Simulation summary

| Compound | Space group | experiment | Functional | Remark | Result |
|---|---|---|---|---|---|
| TaMo2CrO6 | R3, No. 146 | - | PBEsol | doubtful; without LO-TO splitting | top zone-centre optical mode 659 cm^-1 |
| SnHfO3 | R3m, No. 160 | - | rev-vdW-DF2 | doubtful: it includes the strain energy of another functional's geometry | formation energy -2.76 eV atom⁻¹ |
| Ca3MgSe4 | Imm2 | - | PBEsol | - | polycrystalline shear wave velocity 1.881 km s⁻¹; θD^el 204.8 K |
| tetragonal SrTiO3 | I4/mcm | volume = 11.84 Å³/atom (diffraction) | HSE06 | - | atomic volume 11.8 Å^3/atom |